We ran SCAN on SnMoSe4 in P2/m and found that its calculated energy gap is 0.0 eV.
When bromargyrite (silver(I) bromide) is calculated with r2SCAN (remark: without LO-TO splitting), the ω_max(Γ) is 83 cm⁻¹. As measured, it has a highest zone-centre phonon of 79 cm⁻¹ (290 K, far-infrared reflection).
We ran LDA on Co4GeTi in P-6m2 and found that its density of states within about 0.2 eV of the Fermi energy is 1.112 states/eV per atom and its largest on-site spin moment is 0.000 Bohr magnetons.
When VTiSi2 in Cmmm (+1.5% uniaxial deformation along [001]) is calculated with r2SCAN, the volume is 14 Å³/atom.
We ran PBE on ZnSnO3 (zinc metastannate) in R3c (-0.75% uniaxial deformation along [0001]) (remark: doubtful) and found that its directionally averaged hole effective mass (harmonic mean) is 2.587 mₑ.
We ran HSEsol on Sn2CTe6 in C222 (remark: doubtful: the step to a band edge, which was taken from another method's bands, may not hold here) and found that its calculated energy gap is 0.0 eV.
We ran PET-OMat-S (machine-learned potential) on Cd2Ge2SSeTe2 in Pmm2 (remark: without LO-TO splitting) and found that its ω_max(Γ) is 258 cm⁻¹.
When ordered Sn0.5Ge0.25Si0.25O2 in Cmm2 is calculated with LDA, the calculated minimum direct band gap is 1.401 eV.
We ran LDA on Au3AsS3 in R3c and found that its volume is 19 Å³/atom.
We ran r2SCAN on Pb2SnZr3O9 in P-3m1 and found that its calculated energy gap is 2.6 eV.
When ordered Hf0.25Ti0.75Si2 in Amm2 ((100)-plane biaxial strain: -2%) is calculated with PBEsol, the unit-cell parameter a is 7.245 Å, the lattice parameter b is 3.491 Å, the unit cell dimension c is 13.37 Å, the crystal density is 5.368 g/cm^3, the nearest-neighbor distance averaged over all atoms is 2.492 Å and the shortest Si–neighbor distance in the first coordination shell is 2.374 Å.
We ran r2SCAN on NbZr2TiO8 in I-4 (remark: doubtful: it includes the strain energy of another functional's geometry) and found that its heat of formation is -3.3 eV per atom.